First-principles data

compound, space group, system, theory, result, measured
InBGaAl2P5, R3m, -, PBEsol, a-axis lattice constant 3.786 angstrom; cell length c 47.19 angstrom; ρ_calc 3.437 g cm⁻³; mean nearest-neighbour distance 2.267 angstrom, -
CrPtTe4, P2/m, at 4 GPa, rev-vdW-DF2, a-axis lattice constant 5.395 angstrom; unit cell dimension b 3.931 angstrom; cell length c 6.755 angstrom; ρ_calc 8.780 g cm⁻³; mean nearest-neighbour distance 2.667 angstrom; shortest bond length from Cr to its first coordination sphere 2.659 angstrom, -
As4Cd2SbTa, No. 25, -, r2SCAN, a-axis lattice constant 4.241 angstrom; unit cell dimension b 8.910 angstrom; cell length c 6.006 angstrom; ρ_calc 6.053 g cm⁻³; mean nearest-neighbour distance 2.562 angstrom, -
HgI2, -, freestanding sheet, PBEsol, a-axis lattice constant 4.378 angstrom; mean nearest-neighbour distance 2.815 angstrom; thickness d from the bottommost to the topmost atom 3.542 angstrom, -
H8HfTiV4, No. 82, at 16 gigapascals, r2SCAN, a-axis lattice constant 5.159 angstrom; cell length c 7.581 angstrom; ρ_calc 7.212 g cm⁻³; mean nearest-neighbour distance 1.775 angstrom; shortest bond length from Hf to its first coordination sphere 1.966 angstrom; longest center-to-vertex distance in the Hf coordination polyhedron 1.984 angstrom, -
Ge7Si, No. 156, -4.5% uniaxial deformation along [0001], PBEsol, a-axis lattice constant 4.028 angstrom; cell length c 12.49 angstrom; ρ_calc 5.076 g cm⁻³; mean nearest-neighbour distance 2.397 angstrom; shortest bond length from Si to its first coordination sphere 2.348 angstrom; longest center-to-vertex distance in the Si coordination polyhedron 2.422 angstrom, -
Pt3S8Sn, -, freestanding sheet, PBEsol, a-axis lattice constant 7.121 angstrom; mean nearest-neighbour distance 2.397 angstrom; thickness d from the bottommost to the topmost atom 2.614 angstrom, -
BrClN2Ti2, No. 25, -, PBE+D3(BJ), a-axis lattice constant 3.298 angstrom; unit cell dimension b 3.929 angstrom; cell length c 8.006 angstrom; ρ_calc 3.828 g cm⁻³; mean nearest-neighbour distance 2.174 angstrom, -
Cl6Mg2Zn, No. 12, (001) in-plane biaxial strain of -2%, PBE+D3(BJ), a-axis lattice constant 6.097 angstrom; unit cell dimension b 10.56 angstrom; cell length c 6.258 angstrom; ρ_calc 2.847 g cm⁻³; mean nearest-neighbour distance 2.463 angstrom; shortest bond length from Cl to its first coordination sphere 2.459 angstrom, -
Ga3Ni2Y, No. 191, -, PBE, a-axis lattice constant 9.355 angstrom; cell length c 3.832 angstrom, "a = 8.778, c = 4.143 Å (polycrystal, X-ray powder diffraction)"
O5VW, No. 107, -, r2SCAN, a-axis lattice constant 5.095 angstrom; cell length c 8.926 angstrom; ρ_calc 4.512 g cm⁻³; mean nearest-neighbour distance 1.817 angstrom; shortest bond length from W to its first coordination sphere 1.817 angstrom; longest center-to-vertex distance in the W coordination polyhedron 1.873 angstrom, -
Ba2CaO6Os, No. 225, (111) in-plane biaxial strain of +1.5%, PBEsol, a-axis lattice constant 8.393 angstrom; ρ_calc 6.756 g cm⁻³; mean nearest-neighbour distance 2.160 angstrom; ε⊥ (normal to the (111) plane) -1.282 %, unstrained Ba2CaO6Os (Fm-3m): a = 8.359 Å (diffraction)
BaO6SrTi2, No. 123, -, PBEsol, a-axis lattice constant 5.576 angstrom; cell length c 3.937 angstrom; ρ_calc 5.652 g cm⁻³; mean nearest-neighbour distance 2.131 angstrom; shortest bond length from O to its first coordination sphere 1.969 angstrom; longest center-to-vertex distance in the O coordination polyhedron 1.972 angstrom, -
tetragonal SiS2, I-42d, -1.5% biaxial strain in the (001) plane, LDA, a-axis lattice constant 5.287 angstrom; cell length c 8.809 angstrom; ρ_calc 2.488 g cm⁻³; mean nearest-neighbour distance 2.132 angstrom; shortest bond length from S to its first coordination sphere 2.132 angstrom; longest center-to-vertex distance in the S coordination polyhedron 2.132 angstrom, "unstrained SiS2 (I-42d): a = 5.42, c = 8.718 Å (diffraction); unstrained SiS2 (Ibam): density = 2020 kg/m³ (298 K)"
CdHgSTe, No. 160, (0001) in-plane biaxial strain of +3%, PBE, a-axis lattice constant 4.597 angstrom; cell length c 21.37 angstrom; ρ_calc 6.021 g cm⁻³; mean nearest-neighbour distance 2.671 angstrom; shortest bond length from S to its first coordination sphere 2.548 angstrom; longest center-to-vertex distance in the S coordination polyhedron 2.746 angstrom, -
F3PY2, No. 65, at 4 gigapascals, r2SCAN, a-axis lattice constant 7.857 angstrom; unit cell dimension b 8.503 angstrom; cell length c 4.049 angstrom; ρ_calc 3.263 g cm⁻³; mean nearest-neighbour distance 2.232 angstrom; shortest bond length from F to its first coordination sphere 2.135 angstrom, -